| compound | space group | system | expt. | theory | cell volume per atom [Å^3/atom] |
|---|---|---|---|---|---|
| Cu2Ag7 | P-31m, trigonal | external pressure of 12 GPa | - | DFT (r2SCAN) | 14.8 |
| C3H9Br2IS | C2/c, monoclinic | external pressure of 2 GPa | C3H9Br2IS (C2/c) at ambient pressure: volume 15.46 Å³/atom (293 K, diffraction) | DFT (r2SCAN) | 13.2 |
| MgSc2SiO6 | P-6m2, hexagonal | - | - | DFT (PBEsol) | 10.6 |
| Cd2STe | Pmc2_1, orthorhombic | - | - | PET-OMat-S (machine-learned potential) | 30.9 |
| BaNi2Si | P6_3/mmc, hexagonal | - | - | DFT (r2SCAN) | 19.7 |
| Ba2RuCdO6 | Fm-3m, cubic | - | - | hybrid DFT (HSE06) | 14.2 |
| BaMnBi2O8 | C2/m, monoclinic | - | - | DFT (PBEsol) | 15.3 |
| Ge5Si7C4 | Pm, monoclinic | - | - | DFT (r2SCAN) | 15.6 |